Calculations on Li2FeP2O7 (space group P21) with r2SCAN+U yield a volume per atom of 11.6 Å3/atom. With r²SCAN, we obtain for rhodium monoarsenide (RhAs) (space group P4/nmm) a volume per atom of 15.3 Å3/atom. As measured, RhAs (Pnma) has a volume of 15.09 Å³/atom (diffraction). With r2SCAN+rVV10, we obtain for CsPbAlSe3 (space group Cmcm) a volume per atom of 32.7 Å3/atom. With r2SCAN+rVV10, we obtain for TlGeF3 (space group P21/m) a volume per atom of 18.6 Å3/atom.